Computed values

compound  symmetry  system  method  remark  result  observed
infinite-layer BaCuO2  -  -  BLYP  -  density of states N(E) averaged over approximately E_F ± 0.2 eV 0.304 states/eV per atom; ⟨v_F⟩ 4.504 10⁵ m/s  -
V  Im-3m  started as R-3m  HSE06  -  density of states N(E) averaged over approximately E_F ± 0.2 eV 1.172 states/eV per atom; ⟨v_F⟩ 6.303 10⁵ m/s; energy relative to bcc 0.00 meV atom⁻¹  -
tetragonal PdSe  P4_2/mmc  at a pressure of 1.5 GPa  PBEsol  -  density of states N(E) averaged over approximately E_F ± 0.2 eV 0.322 states/eV per atom; ⟨v_F⟩ 2.538 10⁵ m/s; ħω_p (directional average) 1.592 eV; unscreened plasma energy in the basal plane 1.400 eV; bare c-axis plasma frequency ω_p,c 1.919 eV; ρ_0λ averaged over transport directions 61.66 10⁻¹⁶ Ω m²  -
tetragonal CoPdCu2N  P4/mmm  -3% (001) biaxial strain  PBEsol  doubtful  density of states N(E) averaged over approximately E_F ± 0.2 eV 0.678 states/eV per atom; strain energy 22.05 meV atom⁻¹  -
MgIr2Ga  P4/mmm  +1.5% biaxial strain in the (100) plane  r2SCAN  -  density of states N(E) averaged over approximately E_F ± 0.2 eV 0.258 states/eV per atom; ⟨v_F⟩ 9.347 10⁵ m/s; strain energy 7.161 meV atom⁻¹; average in-plane stress (tensile positive) 5.332 GPa  -
monoclinic HfTiSe2Te2  Pm  +0.5% (100) biaxial strain  rVV10  -  density of states N(E) averaged over approximately E_F ± 0.2 eV 0.356 states/eV per atom; strain energy 0.336 meV atom⁻¹; average in-plane stress (tensile positive) 0.480 GPa  -
hexagonal ZrAgSn  P6_3mc  -  MS-PBEl  -  density of states N(E) averaged over approximately E_F ± 0.2 eV 0.331 states/eV per atom  -
cubic HfRu2Sn  Fm-3m  at the lattice parameters of TiRu2Sn  PBEsol  -  density of states N(E) averaged over approximately E_F ± 0.2 eV 0.095 states/eV per atom  -
In3Se2S2  C2/m  -4.5% biaxial strain in the (001) plane  PBEsol  -  density of states N(E) averaged over approximately E_F ± 0.2 eV 0.183 states/eV per atom; strain energy 33.51 meV atom⁻¹; average in-plane stress (tensile positive) -5.368 GPa  -
tetragonal Y2LiSi2  P4/mbm  at the lattice parameters of Y2IrSi2  PBEsol  doubtful  density of states N(E) averaged over approximately E_F ± 0.2 eV 0.487 states/eV per atom  -
VWTiRu  F-43m  -  OFR2  -  density of states N(E) averaged over approximately E_F ± 0.2 eV 0.576 states/eV per atom; ⟨v_F⟩ 4.543 10⁵ m/s  -
orthorhombic CrCu5  Cmmm  -  PBEsol+SOC  not the ground state  density of states N(E) averaged over approximately E_F ± 0.2 eV 0.506 states/eV per atom; largest atomic spin magnetic moment 3.198 Bohr magnetons; maximum absolute local orbital moment 0.016 Bohr magnetons  -
Y2Ir2Ag  Immm  -  LDA  -  density of states N(E) averaged over approximately E_F ± 0.2 eV 0.516 states/eV per atom  -
Fe3N  P6322  -  r2SCAN  -  density of states N(E) averaged over approximately E_F ± 0.2 eV 0.600 states/eV per atom; spin polarization ratio near the Fermi energy -25.25 %; largest atomic spin magnetic moment 2.458 Bohr magnetons  ordered moment = 2.2 μB (powder, for Fe, 4.2 K, time-of-flight neutron diffraction)
cubic PdNiIn2  Fm-3m  -  OFR2  -  density of states N(E) averaged over approximately E_F ± 0.2 eV 0.389 states/eV per atom; ⟨v_F⟩ 8.894 10⁵ m/s  -
tetragonal TaNb2Mo5  I4/mmm  -1% (001) biaxial strain  HSE12+SOC  -  density of states N(E) averaged over approximately E_F ± 0.2 eV 0.410 states/eV per atom; strain energy 5.269 meV atom⁻¹; average in-plane stress (tensile positive) -5.335 GPa  -